First-principles data

OFR2 predicts that cubic RaZrO₃ [Pm3̄m] has a ΔHf of -3.37 eV per atom.
r2SCAN predicts that tetragonal WRu₂Ni [I4/mmm] (on the lattice of WCo2Ni) has a min. optical phonon freq. at Γ (imag. as negative) of 219.8 cm-1.
HSE12 gives tetragonal IrCu [P4mm] a cell volume per atom of 13.1 A^3/atom.
HSE06 gives trigonal SiGe [P3m1] (at 3 GPa) an a-axis length of 3.876 angstrom, a c-axis lattice parameter of 15.89 angstrom, a ρ_calc of 4.043 g cm⁻³, a mean NN distance of 2.376 angstrom, a minimum first-shell distance around Ge of 2.375 angstrom and a maximum distance from Ge to its first-shell neighbors of 2.391 angstrom.
r2SCAN gives BeHgCdSe3 [Imm2] a ΔHf of -0.58 eV per atom.
optPBE-vdW gives tetragonal KAg₂PS₄ [I4̄2m] a calculated bandgap of 1.02 eV. Experimentally, KAg2PS4 (I-42m) has a band gap of 2.92 eV (powder, optical absorption edge).
r2SCAN gives orthorhombic BeZnSeTe [Pmm2] (+3.6% uniaxial strain along [001]) a cell volume per atom of 23.0 A^3/atom.
PBEsol gives orthorhombic TaNbMo₈ [Cmmm] (-1% biaxial strain in the (001) plane) a cell volume per atom of 15.6 A^3/atom.
HSE06 predicts that Zr2PtCuAl4 [Amm2] (remark: doubtful: it includes the strain energy of another functional's geometry) has a ΔHf of -0.74 eV per atom.
Stillinger-Weber (force field) gives rhombohedral Cd₂Zn₃SSe₄ [R3m] (-1.5% biaxial strain in the (11-20) plane) a min. optical phonon freq. at Γ (imag. as negative) of 40.96 cm-1.
PBEsol predicts that rhombohedral TaIrCoAl [R3m] has a single-crystal elastic constant C44 of 60.49 GPa, a largest single-site spin moment (m_max) of 1.285 μ_B, a VRH Poisson's ratio of 0.369, a polycrystalline longitudinal elastic wave velocity vl of 4.926 km s⁻¹, an aggregate shear-wave velocity VS of 2.244 km s⁻¹ and a Debye temperature ΘD from the average sound velocity of 312.1 K.
r2SCAN predicts that cubic LiTiRhPb [F4̄3m] has a cell volume per atom of 16.1 A^3/atom.